[rVV10] CB4Cl6O (R3m, rhombohedral), 4.5 GPa (remark: without LO-TO splitting): highest phonon wavenumber at q = 0 (without LO–TO splitting) = 2136 cm-1
[PBEsol] zinc metatitanate (ZnTiO3) (P-1, triclinic), (001) in-plane biaxial strain of +2% (remark: without LO-TO splitting): highest phonon wavenumber at q = 0 (without LO–TO splitting) = 840 cm-1
[HSE06] PdAuAgIn (I-4m2) (remark: without LO-TO splitting): highest phonon wavenumber at q = 0 (without LO–TO splitting) = 159 cm-1
[SevenNet-0 (machine-learned potential)] gamma-dinickel orthosilicate, (110) in-plane biaxial strain of +0.8% (remark: without LO-TO splitting): highest phonon wavenumber at q = 0 (without LO–TO splitting) = 775 cm-1 [measured: unstrained Ni2SiO4 (Fd-3m): highest zone-centre phonon 848 cm⁻¹ (Raman)]
[PBEsol] Ga3PAs2 (I-4m2, tetragonal), (001) in-plane biaxial strain of +2.4% (remark: without LO-TO splitting): highest phonon wavenumber at q = 0 (without LO–TO splitting) = 334 cm-1
[LDA] RbTaF3 (Pm-3m) (remark: without LO-TO splitting): highest phonon wavenumber at q = 0 (without LO–TO splitting) = 481 cm-1
[HSE06] CaFePtSi2 (I-4m2, tetragonal) (remark: without LO-TO splitting): highest phonon wavenumber at q = 0 (without LO–TO splitting) = 417 cm-1
[MACE-MPA-0 (machine-learned potential)] Al2In2N2PAs (Pmm2, orthorhombic), +2% biaxial strain parallel to (100), zero out-of-plane strain (remark: doubtful: it relaxed to a cell whose proportions differ from the given one's by over 8%; without LO-TO splitting): highest phonon wavenumber at q = 0 (without LO–TO splitting) = 581 cm-1
[PET-OMat-S (machine-learned potential)] Ag3Ga (Pm-3m) (remark: without LO-TO splitting): highest phonon wavenumber at q = 0 (without LO–TO splitting) = 150 cm-1
[HSE06] Ba3SrTa2O9 (P-3m1, trigonal), (10-10) in-plane biaxial strain of +2.4% (remark: without LO-TO splitting): highest phonon wavenumber at q = 0 (without LO–TO splitting) = 833 cm-1
[PBEsol+SOC] AlB2-type niobium diboride, (10-10) in-plane biaxial strain of +1.6% (remark: without LO-TO splitting): highest phonon wavenumber at q = 0 (without LO–TO splitting) = 816 cm-1
[HSE03] Ru2PtNi (Cmmm) (remark: without LO-TO splitting): highest phonon wavenumber at q = 0 (without LO–TO splitting) = 245 cm-1
[EAM (force field)] Ni4Ag (R-3m, rhombohedral) (remark: without LO-TO splitting): highest phonon wavenumber at q = 0 (without LO–TO splitting) = 291 cm-1
[PBEsol] Cd3Hg2SeTe4 (I-4m2, tetragonal) (remark: without LO-TO splitting): highest phonon wavenumber at q = 0 (without LO–TO splitting) = 156 cm-1
[r²SCAN+rVV10] manganese disulphide (MnS2) (R-3m, rhombohedral) (remark: without LO-TO splitting): highest phonon wavenumber at q = 0 (without LO–TO splitting) = 386 cm-1 [measured: MnS2 (pyrite, Pa-3): highest zone-centre phonon 480 cm⁻¹ (powder, Raman scattering in diamond anvil cell)]
[MACE-MPA-0 (machine-learned potential)] Cd2GaBiO6 (R3, rhombohedral) (remark: without LO-TO splitting): highest phonon wavenumber at q = 0 (without LO–TO splitting) = 577 cm-1
[PBEsol] BaAu2TiTe4 (I222, orthorhombic) (remark: without LO-TO splitting): highest phonon wavenumber at q = 0 (without LO–TO splitting) = 278 cm-1
[HSE06] TaNb2Cr2Mo (Cmmm, orthorhombic), (010) in-plane biaxial strain of -2.4% (remark: without LO-TO splitting): highest phonon wavenumber at q = 0 (without LO–TO splitting) = 302 cm-1
[PBEsol] Sn3Ge8Si (P3m1), +6.75% shear strain between [11-20] and [0001] (remark: without LO-TO splitting): highest phonon wavenumber at q = 0 (without LO–TO splitting) = 358 cm-1
[PET-OMat-S (machine-learned potential)] WAlO4 (Cmmm, orthorhombic) (remark: doubtful: it relaxed to a cell whose proportions differ from the given one's by over 8%; without LO-TO splitting): highest phonon wavenumber at q = 0 (without LO–TO splitting) = 823 cm-1
[MACE-MPA-0 (machine-learned potential)] Pb4PtS4Se (R-3m, rhombohedral) (remark: without LO-TO splitting): highest phonon wavenumber at q = 0 (without LO–TO splitting) = 248 cm-1
[HSE06+D3(BJ)] LaSc2F3At6 (Cm, monoclinic) (remark: without LO-TO splitting): highest phonon wavenumber at q = 0 (without LO–TO splitting) = 299 cm-1
[SevenNet-l3i5 (machine-learned potential)] GaSb3As4 (P-3m1, trigonal) (remark: without LO-TO splitting): highest phonon wavenumber at q = 0 (without LO–TO splitting) = 140 cm-1
[r2SCAN] Cd3ZnTe3S (Pmm2), -2% uniaxial strain along [001] (remark: without LO-TO splitting): highest phonon wavenumber at q = 0 (without LO–TO splitting) = 260 cm-1
[PBEsol] HgZn3SeTe3 (P3m1, trigonal) (remark: without LO-TO splitting): highest phonon wavenumber at q = 0 (without LO–TO splitting) = 216 cm-1
[PET-MAD-S 1.6 (machine-learned potential)] BaLa2Cu (P4mm, tetragonal) (remark: without LO-TO splitting): highest phonon wavenumber at q = 0 (without LO–TO splitting) = 113 cm-1
[r2SCAN] HfMnAu4 (P4/mmm, tetragonal), 16 GPa (remark: without LO-TO splitting): highest phonon wavenumber at q = 0 (without LO–TO splitting) = 216 cm-1
[HSE06+D3(BJ)] 3R-niobium(IV) sulfide (R3m, rhombohedral), (0001) in-plane biaxial strain of +1% (remark: without LO-TO splitting): highest phonon wavenumber at q = 0 (without LO–TO splitting) = 410 cm-1 [measured: unstrained NbS2 (3-layer polytype, R3m): highest zone-centre phonon 450 cm⁻¹ (Raman spectroscopy)]
[r²SCAN+D3(BJ)-ATM] Rb3K3OSe2 (Fmm2), on the lattice of Rb3K3OTe2 (remark: without LO-TO splitting): highest phonon wavenumber at q = 0 (without LO–TO splitting) = 329 cm-1
[PBEsol] wurtzite zinc monoxide (remark: without LO-TO splitting): highest phonon wavenumber at q = 0 (without LO–TO splitting) = 530 cm-1 [measured: highest zone-centre phonon 551.7 cm⁻¹ (single crystal, 10 K, inelastic neutron scattering)]
[PET-OMAD-S+D3(BJ) (machine-learned potential)] Hg3Zn2Te5 (I-4m2, tetragonal), uniaxial [001] strain of +2.4% (remark: without LO-TO splitting): highest phonon wavenumber at q = 0 (without LO–TO splitting) = 193 cm-1
[optB88-vdW] GeHf2Te3 (P-3m1) (remark: without LO-TO splitting): highest phonon wavenumber at q = 0 (without LO–TO splitting) = 169 cm-1